Computed values

compound; space group; case; functional; remark; result; observed
Pb5MgSe3S3; P4/mmm; -; WC; -; theoretical min. direct gap 0.203 eV; -
HfSn2TiS8; C2/m, #12; -; DFT-r2SCAN; -; theoretical min. direct gap 0.516 eV; -
In2Al2STe3; P3m1, #156; biaxial ε∥ = -1%, (0001) plane; r2SCANh; -; theoretical min. direct gap 1.495 eV; -
C5H5I3GaN; P21/c; on the lattice of C5H5Br3GaN; rVV10; -; theoretical min. direct gap 2.429 eV; -
CuTePSe; R3m, #160; -; r2SCAN+D3(BJ); -; theoretical min. direct gap 0.183 eV; -
Pb4GeSe5; I4, #79; -; DFT-HSE06; -; theoretical min. direct gap 0.998 eV; Pb4GeSe5 (alloy, Fm-3m): band gap = 0.35 eV (300 K)
Au3NbSeTe3; R3m; -; WC; -; theoretical min. direct gap 1.228 eV; -
InAl3SbAs3; P3m1, #156; biaxial ε∥ = +1%, (0001) plane; DFT-PBEsol; -; theoretical min. direct gap 0.365 eV; -
CuAlF4; P-43m, #215; -; mBJ; -; theoretical min. direct gap 1.834 eV; -
InGa5P6; Pmm2; -; HSE06@PBE; -; theoretical min. direct gap 2.209 eV; -
Cs2ScBr5; P4/mmm; on the lattice of Cs2ScCl5; BLYP; -; theoretical min. direct gap 2.717 eV; -
C18H14O2Se2; P-1; -; DD-r2SCANH; doubtful: the k-mesh, or the interpolation on it, may be too coarse; theoretical min. direct gap 1.613 eV; -
Hf2SnS2Se4; P3m1; at 3 GPa; HSE06+D3; -; "theoretical min. direct gap 1.960 eV; mh* (harmonic average over directions) 0.279 m_e"; -
C2N2S2Se; Pnma, #62; biaxial ε∥ = +2.4%, (001) plane; HISS; -; "theoretical min. direct gap 3.915 eV; mh* (harmonic average over directions) 2.189 m_e"; -
MgLa2SnO6; R-3, #148; -; DFT-r2SCAN; -; theoretical min. direct gap 5.105 eV; -
SnPt2S4Se2; P3m1, #156; biaxial ε∥ = +0.75%, (0001) plane; r2SCANh; -; theoretical min. direct gap 1.613 eV; -